{"formula": "BeNa3H5", "sg": "I4/mcm, No. 140", "xc": "DFT-r2SCAN", "ΔHf [eV/atom]": -0.30}
{"formula": "Au4CuTlS3", "sg": "Cc, No. 9", "xc": "r2SCAN+rVV10", "ΔHf [eV/atom]": -0.15}
{"formula": "OsKCl6", "sg": "F-43m, No. 216", "xc": "r2SCAN+rVV10", "ΔHf [eV/atom]": -1.12}
{"formula": "Co2Cu5O7", "sg": "C2/m, No. 12", "xc": "r2SCAN+U", "ΔHf [eV/atom]": -0.91}
{"formula": "Ni2Fe6C", "sg": "Fm-3m, No. 225", "xc": "DFT-r2SCAN", "ΔHf [eV/atom]": 0.12}
{"formula": "Ni2ZnP", "sg": "Pmn21", "case": "no spin", "xc": "DFT-r2SCAN", "ΔHf [eV/atom]": -0.35}
{"formula": "Fe3Hg2O2F7", "sg": "C2/m, No. 12", "xc": "r2SCAN+U", "ΔHf [eV/atom]": -2.06}
{"formula": "alpha-quartz SiO2", "sg": "P3221, No. 154", "measured": "formation enthalpy = -911 kJ/mol (α-quartz, 298 K)", "xc": "r2SCAN+rVV10", "ΔHf [eV/atom]": -3.06}
{"formula": "BeZnSe2", "sg": "I-42d, No. 122", "xc": "DFT-r2SCAN", "ΔHf [eV/atom]": -0.88}
{"formula": "Pd3Fe", "sg": "P63/mmc, No. 194", "measured": "Pd3Fe (Pm-3m): formation enthalpy = -63.99 kJ/mol (high-temperature direct synthesis calorimetry)", "xc": "DFT-r2SCAN", "ΔHf [eV/atom]": -0.15}
{"formula": "Fe2ZnS4", "sg": "I-4, No. 82", "xc": "DFT-r2SCAN", "ΔHf [eV/atom]": -0.62}
{"formula": "Sn2Ir2NbSb", "sg": "P3m1, No. 156", "xc": "DFT-r2SCAN", "ΔHf [eV/atom]": -0.43}
{"formula": "CaFeO2", "sg": "P4/mmm", "xc": "r2SCAN+U", "ΔHf [eV/atom]": -2.34}
{"formula": "V2CaSrO6", "sg": "Fm-3m, No. 225", "xc": "DFT-r2SCAN", "ΔHf [eV/atom]": -3.01}
{"formula": "Ge2ClF7", "sg": "R3m, No. 160", "xc": "r2SCAN+D4", "ΔHf [eV/atom]": -2.35}
{"formula": "BaEu2Au2Sb2", "sg": "Immm", "xc": "DFT-PBE", "ΔHf [eV/atom]": -0.94}
{"formula": "Sn2NaAs2", "sg": "R-3m, No. 166", "xc": "DFT-r2SCAN", "ΔHf [eV/atom]": -0.31}
{"formula": "GaBaGe5", "sg": "C2, No. 5", "xc": "DFT-PBEsol", "ΔHf [eV/atom]": -0.19}
{"formula": "Mo2B", "sg": "I4/m, No. 87", "case": "no spin", "measured": "Mo2B (tetragonal, I4/mcm): formation enthalpy = -106.8 kJ/mol", "xc": "DFT-PBE", "ΔHf [eV/atom]": -0.33}
{"formula": "Zr3Ir", "sg": "I-42m", "xc": "DFT-PBE", "ΔHf [eV/atom]": -0.53}
{"formula": "PbTl2O2", "sg": "P-3m1, No. 164", "xc": "DFT-PBEsol", "ΔHf [eV/atom]": -0.71}
{"formula": "TiKRbSe3", "sg": "Cmcm, No. 63", "xc": "r2SCAN+rVV10", "ΔHf [eV/atom]": -1.38}
{"formula": "BiCs2BS4", "sg": "C2/m, No. 12", "xc": "DFT-r2SCAN", "ΔHf [eV/atom]": -0.95}
{"formula": "RbCs2I3", "sg": "P4/mmm, No. 123", "xc": "HSEsol", "ΔHf [eV/atom]": -1.66}
{"formula": "NiYB2", "sg": "Pnma, No. 62", "xc": "DFT-r2SCAN", "ΔHf [eV/atom]": -0.49}
{"formula": "ZrOSe", "sg": "P-6m2, No. 187", "xc": "HSE06+D3", "ΔHf [eV/atom]": -2.45}
{"formula": "Be2Sr2LiN3", "sg": "C2/c, No. 15", "xc": "DFT-PBE", "ΔHf [eV/atom]": -0.79}
{"formula": "Mg2WTe2Cl4", "sg": "R3m", "xc": "DFT-r2SCAN", "ΔHf [eV/atom]": -1.46}
{"formula": "NaH2BCO5", "sg": "P-1, No. 2", "xc": "r2SCAN+rVV10", "ΔHf [eV/atom]": -1.75}
{"formula": "AgCsCl3", "sg": "I4/mmm, No. 139", "xc": "DFT-PBE", "ΔHf [eV/atom]": -1.14}
{"formula": "BeCO3", "sg": "I-4", "measured": "BeCO3 (phase not stated): formation enthalpy = -245 kcal/mol (298.15 K)", "xc": "DFT-r2SCAN", "ΔHf [eV/atom]": -2.02}
{"formula": "BeLiKF4", "sg": "P31c, No. 159", "xc": "DFT-r2SCAN", "ΔHf [eV/atom]": -3.33}